Simulation summary

| Formula | Space group | System | Method | Remark | Ionization energy [eV] | experimental value |
|---|---|---|---|---|---|---|
| Pb5S4Se(100) slab | Immm | 4.3 Å thick layer | DFT-PBE | - | 4.76 | - |
| hafnium titanium sulfide (Hf2TiS6) | C2/m | two-dimensional crystal, 2 monolayers | r2SCAN+D3(BJ) | - | 6.49 | - |
| 2H-MoTe2 | P63/mmc | two-dimensional crystal, 2 monolayers | DFT (LDA) | - | 5.06 | MoTe2 (P63/mmc): ionisation energy 4.9 eV ((0001) face, photoemission) |
| orthorhombic ZrSrO3(100) slab | Pnma | 8.7 Å thick layer | WC | - | 5.83 | - |
| ZnHgSSe(11-20) slab | P3m1 | 4.0 Å thick layer | DFT-PBE | - | 5.84 | - |
| bismuth bromide (BiBr3) | C2/m | two-dimensional crystal, 2 monolayers | rev-vdW-DF2 | - | 7.25 | - |
| indium nitride (InN) | F-43m | (110) face, 8.8 Å thick layer | DFT (LDA) | - | 5.46 | - |
| GaAl2In3P3As3(010) slab | Cm | 12.3 Å thick layer | PBE0@PBE | - | 5.95 | - |
| alpha-Sn(001) slab | - | H-capped slab of thickness 6.5 Å | PBE+D3(BJ) | - | 4.91 | - |
| TlSe-type TlInTe2(101) slab | - | 5.4 Å thick layer | DFT-PBEsol | doubtful: the cells may differ in a second way, such as a distortion that only some of them made, so their differences needn't come from the stated change | 4.88 | - |
| hexagonal Li3P(10-10) slab | - | 7.3 Å thick layer | DFT-PBE | - | 3.89 | - |
| wurtzite ZnO(10-10) slab | - | 11.2 Å thick layer | DFT-PBEsol | - | 5.85 | ionisation energy 7.82 eV ((10-10) face) |
| zinc-blende SiGe(110) slab | - | H-capped slab of thickness 9.9 Å | DFT-r2SCAN | - | 4.70 | - |
| TiSiC2 | P3m1 | (11-20) surface, 9.7 Å film | DFT-r2SCAN | - | 4.36 | - |
| scandium aluminum nitride (ScAlN2) | P4/mmm | (110) face, 8.6 Å thick layer | DFT-r2SCAN | - | 3.73 | - |
| tin bismuth niobium oxide (Sn2BiNbO6) | R3 | two-dimensional crystal, 1 layer thick | r2SCAN+rVV10 | - | 5.84 | - |